DFT results

r²SCAN with HSE06 band edges gives a V(H) center in LiCl·H2O [Cmcm] (under the most favorable growth conditions for the defect) a formation energy with the Fermi level at midgap of 0.25 eV.
DFT-r2SCAN predicts that a random alloy of Sc0.5V0.5N [Fm-3m] has a volume of 10.1 Å3/atom.
DFT-r2SCAN predicts that Y2NiCu(001) [Amm2] (Y termination above Ni and, on the other side, Y termination above Cu) has a γ_avg of 0.97 J/m2 and a tensile surface stress averaged over both faces and all in-plane directions of 1.1 N/m.
r²SCAN+rVV10 predicts that CsI4(102) [P21/c] (I termination above CsI) has a surface energy σ of 0.14 J/m2.
DFT-r2SCAN predicts that the (110) surface of Rh [Fm-3m] (ending in half a plane of Rh over Rh) has a vacuum work function of 4.69 eV. Measurements on it find a work function of 4.8 eV ((110) face).
DFT-r2SCAN predicts that F on O's site in wurtzite BeO [P63mc] has an E(+/-) - E_VBM of 7.08 eV.
r²SCAN+rVV10 gives BiSbTe3(10-1) [P21/m] (Te termination above Te and Sb) a surface relaxation Δz of the outer Te atoms (relative to the slab center, outward positive) of 0.01 Å.
r²SCAN with HSE06 band edges predicts that a V(O) center in Li4Ca(BO3)2 [Pnnm] (at (x, y, z) = (0.07, 0.65, 0), Wyckoff 4g) (remark: further charges may be stable) has a zero-phonon line (ZPL) for hole capture at q = 0 of 3.37 eV, a relaxation energy for hole capture in charge state 0 of 1.47 eV, a mean phonon energy E_ph for capture of a hole by the 0 charge state of 97 meV, a Huang–Rhys factor (lower bound) for hole capture in the 0 charge state of 15.1, a classical energy barrier for hole capture by multiphonon emission at charge 0 of 0.61 eV and an E_em (radiative h⁺ capture, initial charge 0) of 1.90 eV.
DFT-HSE06 gives a V(In) center in InGaO3 [R-3] an E(-/3-) - E_VBM of 1.98 eV and an E_CBM - E(-/3-) of 1.43 eV.
DFT-r2SCAN predicts that CaFe4Al8(100) [I4/mmm] (CaAl4 termination above Al) has a vacuum work function of 4.05 eV.
DFT-HSE06 predicts that a V(O)-W(Hf) pair in monoclinic hafnia (remark: some electrons of W_Hf–v_O(-3) may be the host's own; some electrons of W_Hf(-3) may be the host's own) has a complex binding energy (positive means attraction) for E_F at the CBM of 1.91 eV.
r²SCAN with HSE06 band edges gives Mg6Se5S [C2/m] a p-type pinning level above the valence band edge of -0.02 eV and an n-type Fermi-level limit below the conduction band edge of -0.18 eV.
r²SCAN with HSE06 band edges gives a B(As) center in cristobalite-type boron arsenate [I-4] (under the most favorable growth conditions for the defect) (remark: further charges may be stable) a formation energy with the Fermi level at midgap of 2.94 eV.
r²SCAN with HSE06 band edges gives N on O's site in InNbO4 [P2/c] (site 4g at 0.29 0.4 0.06) an emission FWHM at 300 K for electron capture in charge state 0 of 0.65 eV.
DFT-HSE06 gives a Ba(Au) center in BaSr4Au2O8 [I4/mmm] an E(0/-) - E_VBM of 1.21 eV and an E_CBM - E(0/-) of 1.81 eV.
DFT-HSE06 predicts that a V(Zr)-V(O) pair in monoclinic zirconium dioxide (remark: the host may rearrange around v_O–v_Zr(+2); a lower state of v_O–v_Zr(+2) may be missing) has a total magnetization for charge state q = +2 of 0 Bohr magnetons.
r²SCAN+rVV10 predicts that Ba2SiSe4(001) [P21/m] (Ba termination above Se, from the bulk band edges) has an E_vac − E_CBM of 1.63 eV.
r²SCAN+rVV10 with HSE06 band edges gives a V(Y) center in YBiSe3 [P21/m] (under the most favorable growth conditions for the defect) (remark: further charges may be stable) a defect formation energy at the valence band maximum (q = +1) of 1.91 eV, a defect formation energy at the valence band maximum (q = 0) of 2.83 eV, a defect formation energy at the valence band maximum (q = -1) of 2.95 eV and a defect formation energy at the valence band maximum (q = -3) of 4.02 eV.
r²SCAN+rVV10 predicts that AuIn4S3(001) [Pmmn] (In termination above Au) has a vacuum work function of 4.29 eV.
DFT-HSE06 gives a N(i) center in LiBeN [P21/c] an E(+/0) - E_VBM of 0.96 eV, an E_CBM - E(+/0) of 2.94 eV, an E(0/-) - E_VBM of 1.90 eV, an E_CBM - E(0/-) of 1.99 eV, an E(-/3-) - E_VBM of 3.59 eV and an E_CBM - E(-/3-) of 0.31 eV.
DFT-HSE06 predicts that Cu2NiSiO5(11-1) [C2/m] (Cu termination above Cu and O, from the bulk band edges) has an ionization potential (IP) of 6.86 eV.
r²SCAN with HSE06 band edges predicts that Si on N's site in Ca3VN3 [Cmcm] (site 8g at 0.19 0.62 0.25, in the growth that favours it most) has a formation energy with the Fermi level at midgap of 3.11 eV.
DFT-r2SCAN predicts that a neutral Sn vacancy in SnNbS2 [P63/mmc] (Sn-rich) has a ΔE_f of 0.57 eV.
DFT-r2SCAN gives a small electron polaron in ordered In0.25Al0.75As [P-43m] (remark: no self-trapped carrier was found) an E_ST of 0.00 eV.